Computed values

| Crystal | Space group | Case | experimental value | Theory | Remark | Result |
|---|---|---|---|---|---|---|
| KAgAcScSe4 | P2/m | - | - | WC | doubtful | hole conductivity effective mass (directional harmonic mean) 0.408 m_0 |
| Pd5AgS | P4/mmm | on the lattice of Pd5AgSe | - | DFT-HSE06 | doubtful | density of states within about 0.2 eV of the Fermi energy 0.338 states/eV per atom |
| AlAsO4 | Cmmm | - | AlAsO4 (P3121): volume 13.68 Å³/atom (diffraction) | DFT-r2SCAN | - | mean atomic volume 8.9 Å³/atom |
| bromellite (beryllium oxide) | - | - | band gap 10.5 eV | evGW0@r2SCAN | - | calculated minimum direct energy gap 11.21 eV |